{"formula": "Ba2SO5", "sg": "C2/m", "xc": "SevenNet-l3i5 (machine-learned potential)", "volume [Å³ per atom]": 18.5}
{"formula": "corundum-type In2O3", "case": "(0001)-oriented surface, slab thickness = 9.7 Å", "experimental value": "In2O3 (Ia-3): electron affinity = 4.5 eV", "xc": "WC", "electron affinity [eV]": 5.13}
{"formula": "ScTiN2", "sg": "Pmmn", "case": "neutral N vacancy (next to 4 Sc and 2 Ti), 32-atom cell", "xc": "LDA", "density of states within about 0.4 eV of the Fermi level [states/eV per atom]": 0.316}
{"formula": "ordered Sn0.25Si0.75", "sg": "Pmma", "case": "(100)-oriented surface, hydrogen-terminated film, 6.0 Å thick", "xc": "PBE", "ionization energy [eV]": 4.65}
{"formula": "Ti2Cu", "sg": "I4/mmm", "case": "(100)-oriented surface, slab thickness = 7.2 Å", "xc": "r²SCAN", "surface energy [J/m²]": 2.30}
{"formula": "ordered Na0.5Li0.5Cl", "sg": "P4/mmm", "xc": "PET-OMAD-S+D3(BJ) (machine-learned potential)", "remark": "without LO-TO splitting", "highest zone-center phonon [cm⁻¹]": 271}
{"formula": "AlNbN2Br2", "sg": "Pm", "xc": "PBE+D3(BJ)", "theoretical smallest direct gap [eV]": 1.955}
{"formula": "HfZrC", "sg": "Pmn21", "xc": "PET-OMat-S (machine-learned potential)", "lowest optical phonon at the zone centre (negative if imaginary) [cm⁻¹]": 51.39}
{"formula": "CdIn2SeS3", "sg": "P1", "xc": "MACE-MPA-0+D3(BJ) (machine-learned potential)", "transverse speed of sound in a polycrystal [km/s]": 1.953, "elastic Debye temperature [K]": 218.2}
{"formula": "NaOH", "sg": "Pbcm", "case": "Na-site Cd (Cd_Na), 1/8 substitution", "xc": "PBEsol", "substitution energy [eV]": 2.90}
{"formula": "N-phase NaNbO3", "case": "(11-20)-oriented surface, slab thickness = 5.5 Å", "xc": "PBEsol", "ionization energy [eV]": 5.82}
{"formula": "epsilon-InSe", "sg": "P-6m2", "case": "two-dimensional structure, N = 2 layers", "experimental value": "InSe (P-6m2): optical gap = 1.9 eV (film, 2 layers, 300 K, photoluminescence)", "xc": "LDA", "theoretical smallest direct gap [eV]": 0.931}